First-principles data

| Crystal | Space group | System | Method | Volume [Å³/atom] | observed |
|---|---|---|---|---|---|
| Na₂BiIO₆ | Fm3̄m | - | PBE0 | 14.1 | - |
| V₄MoAl | P4/mmm | 6 GPa | MACE-MPA-0 (machine-learned potential) | 13.5 | - |
| Nb₂VAu₉ | P3̄m1 | - | r2SCAN+D3(BJ)-ATM | 17.6 | - |
| Li5InO4 | P2/m | - | TPSS | 9.3 | - |
| Pd2In3 | P-3m1 | -2.4% uniaxial strain along [0001] | r²SCAN | 19.9 | - |
| TaNb₂AlB₈ | P6/mmm | - | PBEsol | 9.0 | - |
| SrBi2O6 | P-31m | - | SCAN+rVV10 | 15.9 | volume 15.77 Å³/atom (diffraction) |
| wurtzite InAs | P63mc | - | PET-OMAD-S (machine-learned potential) | 28.3 | InAs (F-43m): volume 27.79 Å³/atom (diffraction) |
| HgSnF₆ | R3̄ | - | PET-OMat-S (machine-learned potential) | 16.9 | - |
| Ca₆HfS₈ | Fm3̄m | - | optB88-vdW | 23.8 | - |
| Pb₃TeO₄I₂ | Amm2 | - | r²SCAN | 22.8 | - |
| IrGe2 | P6/mmm | - | r²SCAN | 16.0 | - |